crystal	symmetry	case	theory	result	experiment
C54 TiGe₂	Fddd	+0.5% (010) biaxial strain	DFT-r2SCAN	lattice constant a 5.071 Å; lattice constant b 8.613 Å; lattice constant c 8.776 Å; density 6.694 g/cm³; mean distance to the nearest neighbour 2.628 Å; shortest distance from Ge to its first shell of neighbours 2.628 Å	TiGe2 (Fddd): a = 8.618, b = 5.037, c = 8.796 Å (powder XRD, on the paper's own axes); unstrained TiGe2 (TiSi2 type, Fddd): density 6.69 g/cm³ (X-ray)
trigonal CaLaAu₂Pb₂	P3̄m1	-	DFT-PBEsol	lowest optical phonon at the zone centre (negative if imaginary) -32.54 cm⁻¹	-